{"compound": "V2O5·3H2O", "space_group": "C2", "method": "hybrid DFT (HSE06)", "calculated minimum direct band gap [eV]": 3.33}
{"compound": "NaSr6O6F", "space_group": "R-3", "method": "DFT (PBEsol)", "calculated minimum direct band gap [eV]": 3.67, "calculated band gap with SOC [eV]": 3.64}
{"compound": "Zn4Ga7O4N7HF", "space_group": "Pm", "method": "HSE06+D3", "calculated minimum direct band gap [eV]": 2.30, "calculated band gap with SOC [eV]": 2.29, "theoretical density [g cm⁻³]": 5.79, "decomposition energy (negative if stable) [meV/atom]": 19}
{"compound": "LiYH4", "space_group": "Pban", "method": "HSEsol", "calculated minimum direct band gap [eV]": 3.48, "calculated band gap with SOC [eV]": 3.07, "theoretical density [g cm⁻³]": 2.61, "decomposition energy (negative if stable) [meV/atom]": 111}
{"compound": "CaLaZn(PO4)F4", "space_group": "C2", "method": "DFT (r2SCAN)", "calculated minimum direct band gap [eV]": 5.32}
{"compound": "boron monoselenide (BSe)", "space_group": "P6_3/mmc", "method": "hybrid DFT (HSE06)", "calculated minimum direct band gap [eV]": 3.65, "calculated band gap with SOC [eV]": 2.34}
{"compound": "Be5Sb2Te4", "space_group": "Pnma", "method": "hybrid DFT (HSE06)", "calculated minimum direct band gap [eV]": 1.53, "calculated band gap with SOC [eV]": 0.78}
{"compound": "Sr2Ta2O7", "space_group": "Cmcm", "method": "r²SCAN+rVV10", "calculated minimum direct band gap [eV]": 3.46, "observed": "band gap = 4.6 eV (powder)"}
{"compound": "Ti3Si21N32", "space_group": "P-6", "method": "hybrid DFT (HSE06)", "calculated minimum direct band gap [eV]": 2.85, "theoretical density [g cm⁻³]": 3.35}
{"compound": "Cs3YAs2", "space_group": "Ibam", "method": "hybrid DFT (HSE06)", "calculated minimum direct band gap [eV]": 1.21, "calculated band gap with SOC [eV]": 1.21}
{"compound": "potassium thiogallate (KGaS2)", "space_group": "I-42d", "method": "hybrid DFT (HSE06)", "calculated minimum direct band gap [eV]": 3.70, "calculated band gap with SOC [eV]": 3.70}
{"compound": "europium(II) metaborate (EuB2O4)", "space_group": "Pccn", "method": "hybrid DFT (HSE06)", "calculated minimum direct band gap [eV]": 3.22, "calculated band gap with SOC [eV]": 3.03}
{"compound": "Pb4ScNb3O13", "space_group": "R3m", "method": "hybrid DFT (HSE06)", "calculated minimum direct band gap [eV]": 3.22, "calculated band gap with SOC [eV]": 2.62}
{"compound": "Cs2HfI4Cl2", "space_group": "C2/m", "method": "hybrid DFT (HSE06)", "calculated minimum direct band gap [eV]": 3.19, "calculated band gap with SOC [eV]": 3.06}
{"compound": "CsCl-type CsI", "space_group": "Pm-3m", "method": "hybrid DFT (HSE06)", "calculated minimum direct band gap [eV]": 5.05, "observed": "band gap = 6.2 eV"}
{"compound": "KMnW2O8", "space_group": "P-1", "method": "hybrid DFT (HSE06)", "calculated minimum direct band gap [eV]": 2.97}
{"compound": "AgNiVO4", "space_group": "P4_122", "method": "hybrid DFT (HSE06)", "calculated minimum direct band gap [eV]": 2.90}
{"compound": "BaSrGaSbO6", "space_group": "F-43m", "method": "hybrid DFT (HSE06)", "calculated minimum direct band gap [eV]": 2.64, "calculated band gap with SOC [eV]": 2.63}
{"compound": "Ga4SnSb2Se", "space_group": "I-42m", "method": "hybrid DFT (HSE06)", "calculated minimum direct band gap [eV]": 0.67, "calculated band gap with SOC [eV]": 0.53}
{"compound": "K12Hg2BiTe5", "space_group": "R-3m", "method": "hybrid DFT (HSE06)", "calculated minimum direct band gap [eV]": 1.85}
{"compound": "vanadyl arsenate (VO(AsO4))", "space_group": "P4/n", "method": "DFT (r2SCAN)", "calculated minimum direct band gap [eV]": 2.60}
{"compound": "CaBiO2Cl", "space_group": "P2_1/m", "method": "hybrid DFT (HSE06)", "calculated minimum direct band gap [eV]": 4.74}
{"compound": "Hf2ZrO6", "space_group": "P4_2/nmc", "method": "hybrid DFT (HSE06)", "calculated minimum direct band gap [eV]": 6.05, "theoretical density [g cm⁻³]": 9.05, "decomposition energy (negative if stable) [meV/atom]": 45}
{"compound": "Cd4Te3Se", "space_group": "P-43m", "method": "hybrid DFT (HSE06)", "calculated minimum direct band gap [eV]": 1.44}
{"compound": "ε-bismuth oxide", "space_group": "Pccn", "method": "hybrid DFT (HSE06)", "calculated minimum direct band gap [eV]": 3.27, "calculated band gap with SOC [eV]": 3.18, "observed": "Bi2O3 (phase not stated): band gap = 2.8 eV (n-type electrode); Bi2O3 (β, tetragonal, P-421c): band gap = 2.58 eV"}
{"compound": "cesium tellurate (Cs2TeO4)", "space_group": "Pnma", "method": "PBE0", "calculated minimum direct band gap [eV]": 5.66, "calculated band gap with SOC [eV]": 5.66, "theoretical density [g cm⁻³]": 4.36}
{"compound": "CsBa6Ru2Ir3O18", "space_group": "C2/m", "method": "hybrid DFT (HSE06)", "calculated minimum direct band gap [eV]": 0.68}
{"compound": "SrAl2C2", "space_group": "P6_3/mmc", "method": "hybrid DFT (HSE06)", "calculated minimum direct band gap [eV]": 2.17, "calculated band gap with SOC [eV]": 1.55}
{"compound": "BeGaAlO4", "space_group": "Pnma", "method": "hybrid DFT (HSE06)", "calculated minimum direct band gap [eV]": 6.52, "calculated band gap with SOC [eV]": 6.52}
{"compound": "lithium zirconate (Li2ZrO3)", "space_group": "Cmmm", "method": "hybrid DFT (HSE06)", "calculated minimum direct band gap [eV]": 5.81, "calculated band gap with SOC [eV]": 5.12, "observed": "Li2ZrO3 (C2/c): smallest direct gap = 5.5 eV (powder, UV-vis diffuse reflectance)"}
{"compound": "Ba2Ce(O2)4", "space_group": "I-42m", "method": "hybrid DFT (HSE06)", "calculated minimum direct band gap [eV]": 3.91, "calculated band gap with SOC [eV]": 3.76}
{"compound": "SrLa2O4", "space_group": "Fd-3m", "method": "hybrid DFT (HSE06)", "calculated minimum direct band gap [eV]": 5.16, "calculated band gap with SOC [eV]": 5.13, "theoretical density [g cm⁻³]": 5.23, "decomposition energy (negative if stable) [meV/atom]": 61}